At the r2SCAN+D3(BJ)-ATM level, GaAg<sub>2</sub>LuS<sub>4</sub> [I-4] shows an atomic volume of 23.3 Å³ per atom.
At the r2SCAN+rVV10 level, Mg<sub>7</sub>S<sub>2</sub>Se<sub>3</sub>Te<sub>2</sub> [R3m] shows an atomic volume of 26.9 Å³ per atom.
According to AM05, Na2MgSnSe4 [I-4] (at 0.5 GPa) has an atomic volume of 29.0 Å³ per atom.
According to MACE-MPA-0 (machine-learned potential), Co<sub>2</sub>ZrLa [P4/mmm] has an atomic volume of 18.8 Å³ per atom.
According to mBEEF, Nb<sub>2</sub>Ba<sub>2</sub>O<sub>7</sub> [C2/m] (+3% uniaxial strain along [010]) has an atomic volume of 20.7 Å³ per atom.
According to PBEsol, GaFeGe [F-43m] has an atomic volume of 14.6 Å³ per atom.
At the PBEsol level, Sc3AlO6 [P-3m1] shows an atomic volume of 11.6 Å³ per atom.
According to MS0, K<sub>4</sub>BrCl<sub>3</sub> [Imm2] has an atomic volume of 40.4 Å³ per atom.
When unstrained Ca3SnO (Pm-3m) is measured, the volume is 22.59 Å³/atom (diffraction). At the vdW-DF2 level, antiperovskite Ca3SnO [Pm-3m] (+1.5% biaxial strain in the (111) plane) shows an atomic volume of 24.1 Å³ per atom.
According to PET-OMAD-S (machine-learned potential), SrN<sub>2</sub> [I4/mmm] has an atomic volume of 14.7 Å³ per atom.
According to PBEsol, AgCoBa<sub>2</sub>C [P4/mmm] has an atomic volume of 23.9 Å³ per atom.
According to LDA, InLiNa<sub>2</sub>Cl<sub>6</sub> [R3] has an atomic volume of 23.1 Å³ per atom.